First-principles data

tetragonal TiS$_{2}$ (titanium(IV) sulfide) in I$\bar{4}$2d by PBEsol → formation energy per atom -1.05 eV atom⁻¹; vs measured: TiS2 (P-3m1): formation enthalpy -407 kJ/mol (powder, thermochemical tables of Kubaschewski et al.)
trigonal In$_{2}$SeS in P3m1, sheet, 2L by HSE06@PBE → calculated E$_{g}$ (direct) 1.889 eV
rhombohedral indium gallium antimonide InGa$_{4}$Sb$_{5}$ (11$\bar{2}$0) surface in R3m, 4.4 Å thick layer by PBEsol → CBM depth below vacuum 3.89 eV
Ga2Al2Sb3As in Cm by SevenNet-0+D3(BJ) (machine-learned potential) → isotropic shear modulus μ (Hill approximation) 17.69 GPa, Hill Young's modulus E$_{H}$ 47.71 GPa, ω$_{max}$(Γ) of the simulation cell 310.5 1/cm, ΔH$_{mix}$ relative to GaAlSb$_{2}$ (Cm) and GaAlAs$_{2}$ (Cm) 11.86 meV/atom